Computed values

PBEsol gives Al$_8$As$_7$Bi (Pmm2) a mean atomic volume of 23.9 A^3/atom. In experiments on Si0.5Ge0.5 (diamond-type random alloy, Fd-3m), the highest zone-centre phonon is 490 cm⁻¹ (film, 300 K, Raman scattering). GFN1-xTB (tight binding) predicts that SiGe (P$\bar{3}$m1) (-4.5% [0001] uniaxial strain, lateral dimensions fixed) (remark: without LO-TO splitting) has a highest Γ-point phonon frequency of 443 cm-1. PBE gives Ge$_3$S$_2$Se (I4/mmm) a formation energy per atom of -0.19 eV per atom. PBEsol predicts that Ag$_5$In$_3$Sb$_4$ (Pmm2) (-0.8% isotropic strain within the (001) plane) has a mean atomic volume of 22.6 A^3/atom. LDA predicts that K4ZnPAs (R3m) has a conduction-band effective mass of 0.25 m0. BLYP predicts that ThBi2 (P4/nmm) (at 2 GPa) has an electronic density of states near the Fermi level (within about 0.2 eV) of 0.418 states/eV per atom. PBE+D3(BJ) predicts that W$_2$SeTe$_3$ (P3m1) (remark: without LO-TO splitting) has a highest Γ-point phonon frequency of 274 cm-1. PET-OMat-S+D3(BJ) (machine-learned potential) gives In$_4$Se$_3$S (P3m1) (P3m1 ordering, 0% unlike pairs) a formation energy per atom of -0.51 eV per atom. LDA gives InGaAlAs$_3$ (Cm) a theoretical VBM–CBM gap of 0.40 eV. PBE predicts that Ga$_2$AlBSb$_4$ (Pm) has a formation energy per atom of 0.08 eV per atom. PBE predicts that CuAu-ordered Ga$_2$PAs (remark: without LO-TO splitting) has a highest Γ-point phonon frequency of 331 cm-1. PET-OMat-S (machine-learned potential) gives Al$_3$PAs$_2$ (I$\bar{4}$m2) (+1.2% uniaxial deformation along [001]) a mean atomic volume of 22.7 A^3/atom. vdW-DF2 gives Ba$_2$InNbO$_6$ (P4/mmm) (-1% isotropic strain within the (001) plane) (remark: doubtful: the gap is so narrow that the bands may be inverted) a hole effective mass m$_h$* harmonically averaged over directions of 0.655 m0. MACE-MPA-0 (machine-learned potential) predicts that MnCoB$_2$ (Pmn2$_1$) (+1.6% [100] uniaxial strain, lateral dimensions fixed) has an E(ε) − E(0) of 2.098 meV atom⁻¹ and a uniaxial stress (tension positive) of 5.409 GPa. PBE predicts that BaAl$_2$ZrO$_6$ (Imm2) has a formation energy per atom of -2.91 eV per atom. rev-vdW-DF2 gives CsGeBrI2 (P4/mmm) (on the lattice of CsGeClI2) a G$_{Hill}$ of 14.24 GPa, an aggregate Young's modulus Y (VRH) of 36.12 GPa, a c$_{11}$ of 50.12 GPa, a c$_{12}$ of 6.10 GPa, a c$_{13}$ of 13.10 GPa and a c$_{33}$ of 75.17 GPa. MACE-MPA-0 (machine-learned potential) gives Na$_2$Zn (I4/mcm) (remark: doubtful: it relaxed to a cell whose proportions differ from the given one's by over 8%) a bulk modulus K of 14 GPa. PBEsol gives InAl2GaO6 (R3) a theoretical VBM–CBM gap of 3.17 eV. PBE predicts that PbTi$_2$HfO$_6$ (P4/mmm) has a G$_{Hill}$ of 32.18 GPa, an aggregate Young's modulus Y (VRH) of 90.54 GPa, a c$_{11}$ of 242.7 GPa, a c$_{12}$ of 80.58 GPa, a c$_{13}$ of 147.5 GPa and a c$_{33}$ of 247.0 GPa. LDA predicts that ScZnAlO$_4$ (R3m) (-0.75% isotropic strain within the (0001) plane) has an a of 3.165 Å, a unit-cell parameter c of 25.20 Å, a ρ$_{calc}$ of 4.588 g/cm^3, a mean NN distance of 1.905 Å, a min. Zn–1NN distance of 1.924 Å and a largest Zn–ligand distance in the first coordination shell of 1.951 Å. PBEsol predicts that PtCrO2 (C2/m) (+3.6% uniaxial strain along [001]) has a net spin moment of 0.00 μ_B/atom. PBE gives La$_2$YAlO$_6$ (P4/mmm) a theoretical direct gap E$_g$,dir of 1.878 eV. r²SCAN predicts that Ru$_3$Ir (Pmm2) has a ρ$_{calc}$ of 14.99 g/cm^3, a mean NN distance of 2.656 Å, an a of 2.715 Å, a cell length b of 4.293 Å, a unit-cell parameter c of 4.709 Å and an average of the 12 shortest interatomic distances from the Ir site of 2.689 Å. LDA predicts that chalcopyrite AgGaS2 (I-42d) (+2% biaxial strain in the (001) plane, other dimensions held) has an average of the two in-plane principal stresses (tension taken as positive) of 3.250 GPa. PBE gives a 2D form of GaSe (uniaxial Δa/a$_0$ = -0.5%, with a the shortest lattice vector) (remark: without LO-TO splitting) a highest Γ-point phonon frequency of 295 cm-1. PBEsol predicts that alpha-NaFeO2-type SrHfN2 (R-3m) has a c$_{33}$ of 365.1 GPa, a c$_{44}$ of 113.1 GPa, a Poisson's ratio ν$_H$ in the Hill approximation of 0.207, a longitudinal sound velocity v$_l$ (polycrystalline) of 6.192 km s⁻¹, a polycrystalline transverse sound velocity of 3.762 km s⁻¹ and a Debye characteristic temperature from elastic data of 513.9 K. PBE predicts that Tm$_2$Co$_{15}$Al$_2$ (R$\bar{3}$m) has a formation energy per atom of -0.18 eV per atom. PBE predicts that MoIrSi (F$\bar{4}$3m) has a formation energy per atom of -0.28 eV per atom. PBE+D3(BJ) predicts that MoSSe (P$\bar{6}$m2) ((0001) plane strained biaxially by +3%, remaining dimensions unchanged) has an E(ε) − E(0) of 24.20 meV atom⁻¹ and an average of the two in-plane principal stresses (tension taken as positive) of 6.798 GPa. PBE+D3(BJ) predicts that AgAsCl$_4$ (P$\bar{1}$) (keeping the AgSbCl$_4$ lattice) has a mean NN distance of 2.472 Å and an average of the 4 shortest interatomic distances from the As site of 2.459 Å. MACE-MPA-0 (machine-learned potential) predicts that PtPd$_2$NiSi$_4$ (Pm) (+2.25% uniaxial deformation along [010]) has a mean atomic volume of 14.3 A^3/atom. PBEsol predicts that HfSnSi2O8 (Pmmm) has a lowest q = 0 optical phonon frequency ν$_{opt}$ (minus sign if imaginary) of -210.1 cm-1, an average high-frequency dielectric constant of 4.254 and a long-wavelength index of refraction (isotropic average) of 2.062.